First-principles data

At the DFT (PBEsol) level, MgCa3O4 [Pmmm] shows a cell volume per atom of 12.6 Å³/atom.
According to DFT (PBEsol), CsZn2BO3Cl2 [R32] ((0001) in-plane biaxial strain of -1%) has a cell volume per atom of 22.5 Å³/atom.
At the MS1 level, zinc-blende mercury selenide ((111) in-plane biaxial strain of -3%) shows a cell volume per atom of 28.5 Å³/atom. When unstrained HgSe (F-43m) is measured, the volume is 27.98 Å³/atom (diffraction).
At the optB88-vdW level, NiCu2 [P-3m1] shows a cell volume per atom of 11.5 Å³/atom.
According to r2SCAN meta-GGA, Sc3GeTe2 [Immm] has a cell volume per atom of 24.1 Å³/atom.
At the DFT (PBEsol) level, Sc2GaN3 [I4/mmm] ((001) in-plane biaxial strain of +2%) shows a cell volume per atom of 10.9 Å³/atom.
According to vdW-DF2, CB4Cl6O [R3m] (pressure: 4.5 GPa) has a cell volume per atom of 18.0 Å³/atom. Experiment gives CB4Cl6O (R3m) at ambient pressure a volume of 22.69 Å³/atom (292 K, diffraction).
According to PET-MAD-S 1.6 (machine-learned potential), In3GaAl3As7 [R3m] has a cell volume per atom of 25.2 Å³/atom.
According to DFT (PBEsol), InGa6P7 [I-4m2] has a cell volume per atom of 20.8 Å³/atom.
According to HSE12s, Mg2PtPd [P4/mmm] has a cell volume per atom of 15.6 Å³/atom.
According to DFT-LDA, SnSiO3 [R-3] (remark: doubtful: it relaxed to a cell whose proportions differ from the given one's by over 8%) has a cell volume per atom of 12.9 Å³/atom.
At the DFT (PBEsol) level, Nb2S5 [C2/c] shows a cell volume per atom of 20.4 Å³/atom.
According to mBEEF, Pt2ZnAl [P4/mmm] has a cell volume per atom of 13.9 Å³/atom.
At the HSE06 hybrid DFT level, Ti4O5 [I4/m] shows a cell volume per atom of 9.9 Å³/atom.
At the SCAN+rVV10 level, Ti2PtAgAl2 [P-6m2] shows a cell volume per atom of 15.4 Å³/atom.
At the r2SCAN meta-GGA level, chromium monogermanide [P213] shows a cell volume per atom of 13.9 Å³/atom.
At the HSE06 hybrid DFT level, SiGe2 [Imm2] shows a cell volume per atom of 21.9 Å³/atom.
At the r2SCAN meta-GGA level, AgZnGaTe3 [P1] shows a cell volume per atom of 30.0 Å³/atom.
At the HSE06 hybrid DFT level, CuAgIn [Cc] shows a cell volume per atom of 17.6 Å³/atom.
According to HSE06+D3(BJ), ZrPt2S6 [C2/m] has a cell volume per atom of 19.3 Å³/atom.
According to rev-vdW-DF2, ordered W0.5Mo0.5Rh [Pmmm] has a cell volume per atom of 14.6 Å³/atom.
At the PET-OMAD-S (machine-learned potential) level, ordered CsCuTe0.75Se0.25 [Cm] (uniaxially strained by -4.5% along [100]) shows a cell volume per atom of 38.4 Å³/atom.
At the DFT-LDA level, CaMg2Zn3 [P4/mmm] shows a cell volume per atom of 18.7 Å³/atom.
At the DFT-LDA level, Fe2Si [P-3m1] (+0.5% biaxial strain in the (0001) plane) shows a cell volume per atom of 10.2 Å³/atom.